First-principles data

compound & symmetry & case & theory & result & experiment \\
\hline
Mn₂LuBaO₅ & P4/nmm, no. 129 & - & PBE+U & lattice constant a 5.565 Å; length of lattice vector c 7.706 Å & - \\
Al₃NiCo & R3m, no. 160 & -3% equibiaxial strain in (0001) & PBEsol & lattice constant a 2.645 Å; length of lattice vector c 31.93 Å; mass density 5.112 g/cc; mean nearest-neighbor separation 2.491 Å; distance from cobalt to the closest atom in its first coordination shell 2.455 Å; longest Co–neighbour distance in the first coordination sphere 2.645 Å & - \\
MgMn3Zn4O8 & Cm & - & PBE+U & lattice constant a 11.55 Å; cell length b 6.708 Å; length of lattice vector c 5.357 Å; cell angle beta (conventional cell) 90.10 deg & - \\
ZrCo₂Si₂ & I4/mmm, no. 139 & uniaxial strain ε = -0.75% along [110] & PBEsol & lattice constant a 3.692 Å; length of lattice vector c 9.608 Å; mass density 6.726 g/cc; mean nearest-neighbor separation 2.345 Å; distance from cobalt to the closest atom in its first coordination shell 2.218 Å; longest Co–neighbour distance in the first coordination sphere 2.218 Å & - \\
In2AlN3 & Imm2 & - & PBEsol & lattice constant a 3.359 Å; cell length b 10.16 Å; length of lattice vector c 4.787 Å; mass density 6.072 g/cc; mean nearest-neighbor separation 1.981 Å & - \\
AlBaBO₃F₂ & P-62c, no. 190 & uniaxial strain ε = -0.75% along [0001] & r2SCAN & lattice constant a 4.894 Å; length of lattice vector c 9.276 Å; mass density 4.506 g/cc; mean nearest-neighbor separation 1.728 Å; distance from oxygen to the closest atom in its first coordination shell 1.374 Å; longest O–neighbour distance in the first coordination sphere 1.374 Å & unstrained AlBaBO3F2 (P-62c): a = 4.888, c = 9.403 Å (single crystal, 296 K, single-crystal X-ray diffraction) \\
tetragonal CsPb2Cl5 & I4/mcm & at 3 GPa & PBEsol & lattice constant a 7.858 Å; length of lattice vector c 13.48 Å; mass density 5.783 g/cc; mean nearest-neighbor separation 2.872 Å; distance from lead to the closest atom in its first coordination shell 2.776 Å; longest Pb–neighbour distance in the first coordination sphere 3.048 Å & CsPb2Cl5 (I4/mcm) at ambient pressure: a = 8.107, c = 14.698 Å (223 K, diffraction) \\
TiWGe₂ & Pmm2, no. 25 & uniaxial strain ε = -0.75% along [001] & r2SCAN & lattice constant a 3.136 Å; cell length b 4.087 Å; length of lattice vector c 4.874 Å; mass density 10.02 g/cc; mean nearest-neighbor separation 2.654 Å; distance from tungsten to the closest atom in its first coordination shell 2.644 Å & - \\
ilmenite-type SnCaO₃ & - & uniaxial strain ε = +1% along [0001] & PBEsol & lattice constant a 5.500 Å; length of lattice vector c 15.40 Å; mass density 5.105 g/cc; mean nearest-neighbor separation 2.109 Å; distance from oxygen to the closest atom in its first coordination shell 2.065 Å; longest O–neighbour distance in the first coordination sphere 2.457 Å & unstrained SnCaO3 (R-3): a = 5.487, c = 15.287 Å (diffraction); unstrained SnCaO3 (perovskite type, Pnma): density = 5.572 g/cm³ (X-ray cell volume) \\
MoP & P-6m2 & - & PBEsol & lattice constant a 3.208 Å; length of lattice vector c 3.171 Å; mass density 7.458 g/cc; mean nearest-neighbor separation 2.438 Å; distance from phosphorus to the closest atom in its first coordination shell 2.438 Å; longest P–neighbour distance in the first coordination sphere 2.438 Å & a = 3.23 Å (hP2), density = 7.2 g/cm³ (X-ray) \\
CuAu-ordered Ga₀.₅In₀.₅P & - & +1.6% equibiaxial strain in (001) & PBEsol & lattice constant a 4.052 Å; length of lattice vector c 5.598 Å; mass density 4.453 g/cc; mean nearest-neighbor separation 2.431 Å; distance from phosphorus to the closest atom in its first coordination shell 2.397 Å; longest P–neighbour distance in the first coordination sphere 2.532 Å & - \\
AlPS₄ & P-42c, no. 112 & +3% equibiaxial strain in (001) & PBE+D3(BJ) & lattice constant a 5.861 Å; length of lattice vector c 8.318 Å; mass density 2.164 g/cc; mean nearest-neighbor separation 2.114 Å; distance from phosphorus to the closest atom in its first coordination shell 2.080 Å; longest P–neighbour distance in the first coordination sphere 2.080 Å & - \\
W2Ag & Fmmm & +0.75% uniaxial strain along [100] & PBE & lattice constant a 3.220 Å; cell length b 4.410 Å; length of lattice vector c 14.04 Å; mass density 15.84 g/cc; mean nearest-neighbor separation 2.728 Å; distance from tungsten to the closest atom in its first coordination shell 2.727 Å & - \\
NbGaSr₃O₇ & I4mm, no. 107 & +1% equibiaxial strain in (001) & PBEsol & lattice constant a 3.963 Å; length of lattice vector c 20.69 Å; mass density 5.494 g/cc; mean nearest-neighbor separation 2.089 Å; distance from gallium to the closest atom in its first coordination shell 1.934 Å; longest Ga–neighbour distance in the first coordination sphere 1.991 Å & - \\
ordered Ta₀.₅Nb₀.₅N & C2/m, no. 12 & - & r2SCAN & lattice constant a 10.36 Å; cell length b 3.095 Å; length of lattice vector c 5.461 Å; mass density 11.59 g/cc; mean nearest-neighbor separation 2.141 Å; cell angle beta (conventional cell) 98.66 deg & - \\
NbTaO₅ & Pm, no. 6 & - & PBEsol & lattice constant a 3.838 Å; cell length b 3.853 Å; length of lattice vector c 6.773 Å; mass density 6.103 g/cc; mean nearest-neighbor separation 1.922 Å; cell angle beta (conventional cell) 106.0 deg & - \\